Calculated properties

SnGeSe4 (P2/m), sheet, 1 layer / LDA / ionization potential: 5.94 eV
chalcopyrite AGSe, (110) slab, thickness t = 8.6 Å / GGA-PBE / ionization potential: 5.67 eV
CdI2-type hafnium disulfide, atomically thin sheet, layer count 2 / rev-vdW-DF2 / ionization potential: 6.61 eV
zinc telluride (F-43m), (110) slab, thickness t = 10.6 Å / r²SCAN / ionization potential: 5.30 eV [experiment: ionisation energy = 5.76 eV ((110) face)]